Within DFT-PBE, sodium yttrium zinc fluoride (NaYZnF6) (space group R3, rhombohedral) is found to have a volume of 15.5 A^3/atom.
Within r2SCAN+U, CaAgVO4 (space group Imma) is found to have a volume of 13.3 A^3/atom. When CaAgVO4 (Pnma) is measured, the volume is 13.83 Å³/atom (diffraction).
Na5MgSiAs (space group P-3m1, trigonal) was studied in DFT-PBE, where its volume equals 24.6 A^3/atom.
Ti3ReFe4 intermetallic (space group Im-3m, cubic) was studied in DFT (LDA), where its volume equals 12.1 A^3/atom.
manganese zirconium selenide (Mn2ZrSe4) (space group Cmmm, orthorhombic) was studied in DFT-r2SCAN, where its volume equals 22.8 A^3/atom.
Within DFT-r2SCAN, Sn (space group C2/m, monoclinic) is found to have a volume of 36.8 A^3/atom. Experimentally, Sn (I41/amd) has a volume of 27.05 Å³/atom (diffraction).
Within DFT-r2SCAN, ScWRe intermetallic (space group Imma, orthorhombic) is found to have a volume of 17.7 A^3/atom.
Sr2Lu6O11 (space group Cmcm) was studied in DFT-HSE06, where its volume equals 13.9 A^3/atom.
lead sulfide (PbS) (space group R3, rhombohedral) was studied in r2SCAN+rVV10, where its volume equals 29.3 A^3/atom. As measured, PbS (Fm-3m) has a volume of 26.15 Å³/atom (diffraction).
tetragonal RbO2 was studied in DFT-r2SCAN, where its volume equals 20.2 A^3/atom. As measured, it has a volume of 21.23 Å³/atom (diffraction).
Sr2Pb (space group Fm-3m) was studied in r2SCAN+rVV10, where its volume equals 42.9 A^3/atom. Measurements on Sr2Pb (Pnma) find a volume of 38.47 Å³/atom (diffraction).
Zr2SiB2 (space group P-6m2, hexagonal) was studied in DFT-PBE, where its volume equals 13.7 A^3/atom.
MoBr2F (space group C2/m, monoclinic) was studied in r2SCAN+rVV10, where its volume equals 23.1 A^3/atom.
Within DFT-HSE06, TiBAsO6 (space group P2) is found to have a volume of 12.8 A^3/atom.
Within r2SCAN+rVV10, K2CaSnTe4 (space group I-42m) is found to have a volume of 35.1 A^3/atom.
BI3 (space group P6_3/m, hexagonal) was studied in r2SCAN+D4, where its volume equals 39.7 A^3/atom. Measurements on it find a volume of 38.48 Å³/atom (diffraction).
K2PtAs2Se6 (space group P-3) was studied in r2SCAN+rVV10, where its volume equals 26.7 A^3/atom.
Within DFT-r2SCAN, Ba2FeP2F (space group P-4m2, tetragonal) is found to have a volume of 24.8 A^3/atom.
potassium beryllium zinc arsenide (K3Be2ZnAs3) (space group P-62m, hexagonal) was studied in r2SCAN+rVV10, where its volume equals 23.5 A^3/atom.
calcium lutetium iodide (Ca2LuI6) (space group P2/m, monoclinic) was studied in r2SCAN+rVV10, where its volume equals 38.6 A^3/atom.
rubidium lutetium fluoride (RbLuF4) (space group P2_1/m, monoclinic) was studied in DFT-PBEsol, where its volume equals 14.3 A^3/atom.
Within DFT-r2SCAN, sodium vanadium hydride (NaVH4) (space group P4/mmm, tetragonal) (spin polarisation off) is found to have a volume of 7.8 A^3/atom.
SrLaInO4 (space group C2/m) was studied in DFT-r2SCAN, where its volume equals 15.4 A^3/atom.
palladium beryllium silicide (PdBeSi) (space group P-62m, hexagonal) was studied in DFT-r2SCAN, where its volume equals 12.7 A^3/atom.
TbCd3 intermetallic (space group P6_3/mmc, hexagonal) was studied in DFT-r2SCAN, where its volume equals 23.2 A^3/atom. In experiments on it, the volume is 23.12 Å³/atom (diffraction).
Nb9Rh intermetallic (space group P4/m, tetragonal) was studied in DFT-PBE, where its volume equals 17.7 A^3/atom.
Al2CrBO6 (space group P21) was studied in r2SCAN+U, where its volume equals 8.5 A^3/atom.
potassium calcium hydride (K2CaH4) (space group I4/mmm, tetragonal) was studied in DFT-r2SCAN, where its volume equals 19.6 A^3/atom.
Within r2SCAN+U+rVV10, potassium sodium iron chloride (K3NaFeCl6) (space group P2_1/m, monoclinic) is found to have a volume of 40.1 A^3/atom. In the lab, K3NaFeCl6 (R-3c) shows a volume of 25.66 Å³/atom (84 K, diffraction).
lithium gallium telluride (LiGaTe2) (space group P4_12_12, tetragonal) was studied in r2SCAN+rVV10, where its volume equals 30.7 A^3/atom.
Cd2Sb3Br (space group C2/c, monoclinic) was studied in r2SCAN+rVV10, where its volume equals 32.1 A^3/atom.
KLi2BO3 (space group Pnma) was studied in DFT-r2SCAN, where its volume equals 11.6 A^3/atom. In experiments on it, the volume is 11.82 Å³/atom (diffraction).